[HSE06@PBE] barium zirconium tin oxide Ba₂ZrSnO₆ in P4/mmm, No. 123, -0.5% [100] uniaxial strain: calculated bandgap = 3.96 eV [experiment: unstrained BaZr0.5Sn0.5O3 (alloy, Pm-3m): band gap 4.2 eV (UV-vis diffuse reflectance at room temperature)]
[revTPSS] FeO₃Si in C2/c, No. 15, magnetic moments reversed on every other (001) plane: calculated bandgap = 0.84 eV
[HSE06@PBE] BrMg₂P in R3m, No. 160: calculated bandgap = 1.18 eV
[DFT-r2SCAN] Ge₂SbScTe₅ in P3m1, No. 156, ε_biax = +1% in the (0001) plane, all other strains zero: calculated bandgap = 0.40 eV
[DFT-HSE06] AsIn₃P₂ in C222, No. 21: calculated bandgap = 0.86 eV
[SCAN] Li₂O₆SbTa in R3, No. 146, under an applied pressure of 3 GPa: calculated bandgap = 3.49 eV
[DFT-PBEsol] GaScSi2O7 in C2: calculated bandgap = 4.15 eV
[GW (G0W0@PBE)] YScSi2O7 in C2, -0.8% biaxial strain in the (100) plane: calculated bandgap = 7.49 eV
[HSE06@PBE] indium gallium aluminum nitride In₂GaAl₃N₆ in Cm, No. 8: calculated bandgap = 2.55 eV
[DFT-PBEsol] manganese tin tantalum oxide MnSnTa₂O₈ in C2/m, No. 12: calculated bandgap = 0.83 eV
[PW91] cinnabar-type HgTe, under an applied pressure of 3 GPa: calculated bandgap = 0.00 eV [experiment: HgTe (F-43m) at ambient pressure: band gap 0.0 eV (300 K)]
[r2SCAN+D3(BJ)] Bi₅SbSe₂Te₇ in P3m1, No. 156, ε_biax = +1% in the (0001) plane, all other strains zero: calculated bandgap = 0.21 eV